Computed values

compound & space group & case & experiment & theory & volume [Å³/atom] \\
\hline
rhombohedral Bi2Te3 & R-3m & +1.5% uniaxial strain along [11-20] & unstrained Bi2Te3 (R-3m): volume = 33.87 Å³/atom (diffraction) & GFN1-xTB (tight binding) & 30.3 \\
ordered AlP₀.₂₅As₀.₇₅ & P-4m2, No. 115 & - & - & r2SCAN meta-GGA & 22.2 \\
ordered ZnSe₀.₅Te₀.₅ & I-42d, No. 122 & - & - & PET-OMAD-S (machine-learned potential) & 25.1 \\
4H-SnS₂ & - & uniaxial strain ε = -2.4% along [11-20] & - & PET-OMat-S+D3(BJ) (machine-learned potential) & 22.4 \\
SiHF₃ & Cmc2₁, No. 36 & - & - & SevenNet-0+D3(BJ) (machine-learned potential) & 16.3 \\
intermetallic RuPtCuAl & Pmmm, No. 47 & - & - & DFT (PBEsol) & 13.2 \\
In₂GaPSb₂ & P3m1, No. 156 & - & - & PBEsol+D3(BJ) & 28.3 \\
molybdenum vanadium selenide (MoVSe₄) & P-6m2, No. 187 & - & - & r2SCAN+rVV10 & 20.6 \\
cesium sodium rhodium chloride (CsNa₂RhCl₆) & R-3, No. 148 & at a pressure of 6 GPa & - & DFT (PBEsol) & 22.6 \\
stannite-type Cu₂MnSnSe₄ & - & - & - & r2SCAN meta-GGA & 23.7 \\
Sn₂As₂STe₄ & P-3m1, No. 164 & - & - & r2SCAN+rVV10 & 28.0 \\
intermetallic ScGa₂ & Cmcm, No. 63 & - & ScGa2 (Imma): volume = 18.06 Å³/atom (diffraction) & r2SCAN meta-GGA & 18.3 \\